Q: What does PBE give for AlInMn4C2 [P-6m2, no. 187]?
A: The calculated band gap is 0.00 eV.

Task: estimate the PBEsol result for Li [Fm-3m].
Answer: density of states within about 0.2 eV of the Fermi level 0.497 states/eV per atom, mean Fermi velocity 7.924 10⁵ m/s, shear modulus (Hill average) 5.72 GPa, Young's modulus (Hill average) 15.08 GPa, elastic constant C11 16.33 GPa and elastic constant C12 12.73 GPa
In the lab, Li (Im-3m) shows a shear modulus of 4 GPa (298 K, Hill average of elastic constants measured by nanoindentation). In the lab, Li (phase not stated) shows a Young's modulus of 11.47 GPa (83 K).

Q: What does r2SCAN+D3(BJ) give for Ga5In3Se6S2 [P3m1, no. 156] (+1% (0001) biaxial strain)?
A: The hole mass (harmonic mean over directions) is 0.325 m_e, the energy relative to the unstrained cell is 1.640 meV/atom and the mean in-plane stress, positive in tension is 1.092 GPa.

Task: estimate the PBE result for NbTaLi2Se6 [R3, no. 146].
Answer: calculated smallest direct gap 0.456 eV

Task: estimate the PBE result for Ti3ZrSi4 [Pm, no. 6].
Answer: formation energy -0.79 eV/atom

Task: estimate the PBE result for SnSi7 [P-43m, no. 215] (+1% (001) biaxial strain).
Answer: energy relative to the unstrained cell 1.961 meV/atom and mean in-plane stress, positive in tension 1.412 GPa

Q: What does HSE06@PBE give for ZnMgSSe [P3m1, no. 156] (+2% (0001) biaxial strain)?
A: The calculated band gap is 2.57 eV.

Q: What does SevenNet-l3i5 (machine-learned potential) give for TaNb [Cmmm] (+2.25% shear strain between [010] and [001])?
A: The lowest optical phonon at the zone centre (negative if imaginary) is 99.22 cm⁻¹.

Task: estimate the PBE result for AlGa3O6 [Cm, no. 8].
Answer: mean electron effective mass 0.26 m_e

Task: estimate the rSCAN result for cubic Laves phase Co2Zr (↑↓↑↓ spin stacking of (001) planes).
Answer: net magnetic moment 0.00 μB/atom

Task: estimate the vdW-DF result for B2 lithium chloride.
Answer: formation energy -1.81 eV/atom
As measured, LiCl (phase not stated) has a formation enthalpy of -97.6 kcal/mol (from solid metal and gaseous halogen).

Task: estimate the PBEsol result for ZrGeN2 [R-3m, no. 166].
Answer: formation energy -0.70 eV/atom

Task: estimate the PBE+D3(BJ) result for MoSnS4 [P21/m, no. 11] (-1% (001) biaxial strain).
Answer: longest distance from Mo to its first shell of neighbours 2.898 Å and strain normal to the (001) plane 0.792 %

Task: estimate the SevenNet-l3i5 (machine-learned potential) result for AlZnLa6C2 [P4/mmm, no. 123].
Answer: volume 28.3 Å³/atom

Task: estimate the PBE result for CoIrSc [Pnma, no. 62].
Answer: largest spin moment on one atom 1.410 μB

Task: estimate the MACE-MPA-0 (machine-learned potential) result for Zn3HgTe4 [Cm, no. 8].
Answer: lowest optical phonon at the zone centre (negative if imaginary) 29.31 cm⁻¹

Q: What does PBEsol give for Bi2PbMg [P4/mmm, no. 123] (+2.4% (001) biaxial strain) (remark: doubtful)?
A: The mean Fermi velocity is 8.689 10⁵ m/s and the energy relative to the unstrained cell is 6.098 meV/atom.

Task: estimate the PBE result for Al4HfZrC5 [R3m] (-3% biaxial strain in the (11-20) plane, other dimensions held).
Answer: density of states within about 0.4 eV of the Fermi level 0.155 states/eV per atom, energy relative to the unstrained cell 32.55 meV/atom and mean in-plane stress, positive in tension -15.40 GPa

Q: What does PBEsol give for PtPd5Ge3 [Amm2, no. 38] (-3% (001) biaxial strain)?
A: The calculated band gap is 0.00 eV.

Task: estimate the rSCAN result for H2NiO2 [P-3m1, no. 164] (pressurized to 0.5 GPa).
Answer: net magnetic moment 0.40 μB/atom

Q: What does AM05 give for fluorite-type tin(IV) oxide [Fm-3m, no. 225] (remark: doubtful)?
A: The density of states within about 0.2 eV of the Fermi level is 0.015 states/eV per atom.

Task: estimate the PBEsol result for In3ScO6 [R3, no. 146] (remark: doubtful).
Answer: hole mass (harmonic mean over directions) 1.931 m_e

Q: What does HSE06 give for TaRuBa2O6 [P4/mmm, no. 123]?
A: The calculated band gap is 0.00 eV.

Q: What does BLYP give for hexagonal close-packed lanthanum metal?
A: The density of states within about 0.2 eV of the Fermi level is 2.145 states/eV per atom and the mean Fermi velocity is 3.168 10⁵ m/s.